First-principles data

The (11-20) surface of TlBiTe2 in R-3m (9.0 Å film) was studied in HSE06@PBE, where its calculated band gap Eg equals 1.01 eV.

zincblende CTa was studied in r²SCAN+SOC, where its calculated band gap Eg equals 0.00 eV.

Within vdW-DF2, a sheet of δ-GaSe in P63mc, #186 (4-layer-thick film) is found to have a calculated band gap Eg of 1.03 eV. As measured, GaSe (P63mc) has a band gap of 3.0 eV (film, 2 layers, 77 K, scanning tunnelling spectroscopy).

Al2CoPt (010) in Pmc21, #26 (film 20.6 angstroms in thickness) was studied in DFT (LDA), where its calculated band gap Eg equals 0.00 eV.

Within hybrid DFT (HSE06), BrKO3 (11-20) in R3m, #160 (film 11.8 angstroms in thickness) is found to have a calculated band gap Eg of 5.61 eV.

Within HSE06@PBE, the (10-11) surface of corundum-type In2O3 in R-3c (9.2 Å film) is found to have a calculated band gap Eg of 2.19 eV. In the lab, bulk In2O3 (corundum type, R-3c) shows a band gap of 3.0 eV (approximate).

Within HSE06@PBE, antiperovskite Ca3NBi in Pm-3m is found to have a calculated band gap Eg of 1.29 eV.

Within DFT (r2SCAN), orthorhombic NiSiTi (100) in Pnma, #62 (film 12.2 angstroms in thickness) is found to have a calculated band gap Eg of 0.00 eV.

BiSr2 (100) in I4/mmm, #139 (film 10.1 angstroms in thickness) was studied in PBE+D3, where its calculated band gap Eg equals 0.00 eV.

Within DFT-PBE, the (110) surface of NbO in Pm-3m (6.9 Å film) is found to have a calculated band gap Eg of 0.00 eV. As measured, bulk NbO (NaCl type, Pm-3m) has a band gap of 0 eV (a metal, no gap).

AsP (11-20) in R3m, #160 (film 10.9 angstroms in thickness) was studied in DFT-PBEsol, where its calculated band gap Eg equals 0.00 eV. In experiments on bulk AsP (alloy, Cmce), the band gap is 0.23 eV (FTIR absorption).

The (10-10) surface of Al2GaB3N3P3 in P31m (14.3 Å film) was studied in DFT-PBE, where its calculated band gap Eg equals 1.32 eV.

Within HSEsol, In2NAs in R3m is found to have a calculated band gap Eg of 0.00 eV.

ordered Mg0.75Zn0.25O in Pm-3m, #221 was studied in DFT-PBE, where its calculated band gap Eg equals 2.16 eV.

Ni3Sb4 (001) in C2/m, #12 (film 10.4 angstroms in thickness) was studied in DFT-PBEsol, where its calculated band gap Eg equals 0.00 eV.

ordered Pb2Si0.5Ge0.5 in P4/mmm, #123 was studied in PW91, where its calculated band gap Eg equals 0.00 eV.

Within DFT (LDA), the (010) surface of TiSi in Cmmm (12.4 Å film) is found to have a calculated band gap Eg of 0.00 eV. Experimentally, bulk TiSi (Pnma) has a band gap of 0 eV (metallic, no gap).

monoclinic HNaO (010) (film 8.4 angstroms in thickness) was studied in DFT (r2SCAN), where its calculated band gap Eg equals 3.29 eV.

Within hybrid DFT (HSE06), Si-I (111) (hydrogen-terminated film, 6.3 Å thick) is found to have a calculated band gap Eg of 2.10 eV. As measured, bulk Si (diamond, Fd-3m) has a band gap of 1.11 eV (298 K).

Within HSEsol, a sheet of BiClTe in P63mc, #186 (3-layer-thick film) is found to have a calculated band gap Eg of 0.83 eV. As measured, BiClTe (P63mc) has a band gap of 0.77 eV (an absorption edge that doping may raise slightly, at 5 K, by infrared transmission, on thin flakes).

Within HSE06+D3(BJ), ordered In0.5Ga0.5Sb in P3m1, #156 is found to have a calculated band gap Eg of 0.00 eV. In experiments on In0.5Ga0.5Sb (alloy, F-43m), the band gap is 0.43 eV.

ordered BaI1.25Cl0.75 in Pm, #6 was studied in HSE06@PBE, where its calculated band gap Eg equals 4.42 eV.

Within hybrid DFT (HSE06), the (11-20) surface of delafossite AgRhO2 in R-3m (9.3 Å film) is found to have a calculated band gap Eg of 1.34 eV. Experimentally, bulk AgRhO2 (R-3m) has a band gap of 1.7 eV (powder, diffuse reflectance).

Within DFT-PBE, ordered Ta0.5Nb0.5N in C2, #5 is found to have a calculated band gap Eg of 0.00 eV.